First-principles data

tetragonal WO₃ (P4̄2₁m, No. 113), +1.5% biaxial strain in the (110) plane / r2SCAN meta-GGA / volume 14 Å^3/atom; vs experiment: unstrained WO3 (P21/c): volume = 13.24 Å³/atom (diffraction)
Ba2CaAs2 (Cmc21) / PET-OMat-S (machine-learned potential) / volume 37 Å^3/atom
cubic IrSbTe (P2₁3, No. 198) / GGA-PBEsol / volume 22 Å^3/atom
monoclinic Li₂Sc₂SiS₆ (Cc, No. 9) / r2SCAN meta-GGA / volume 22 Å^3/atom
cubic K₂GeF₆ / GGA-PBEsol / volume 15 Å^3/atom; vs experiment: K2GeF6 (P-3m1): volume = 14.13 Å³/atom (diffraction)
Mn4PdAl5 (P4/mmm) / GGA-PBEsol / volume 13 Å^3/atom
hexagonal Ag₂PbSnO₄ (P6̄m2, No. 187), at 9 GPa / PET-OMAD-S (machine-learned potential) / volume 15 Å^3/atom
trigonal Cd₂HgSe₃ (P3m1, No. 156) / Stillinger-Weber (force field) / volume 28 Å^3/atom
tetragonal CaRuCuSi₂ (I4̄m2, No. 119) / OFR2 / volume 16 Å^3/atom
monoclinic TiTaO₄ (P2₁/c, No. 14) / r2SCAN meta-GGA / volume 11 Å^3/atom
PtAuF6 (R-3), at 4 GPa / r2SCAN meta-GGA / volume 13 Å^3/atom
orthorhombic Y₂ScIrIn₃Sn₂ (Amm2, No. 38) / r2SCAN meta-GGA / volume 23 Å^3/atom
Ga3Al2N4Sb (Cm) / GGA-PBEsol / volume 13 Å^3/atom
monoclinic LiSnCl₃ (Pm, No. 6) / r2SCAN meta-GGA / volume 28 Å^3/atom
cubic AuGeSb (P2₁3, No. 198) / PET-MAD-S 1.6 (machine-learned potential) / volume 22 Å^3/atom
Ta6NiAs2 (P-62m) / HSE06 hybrid DFT / volume 16 Å^3/atom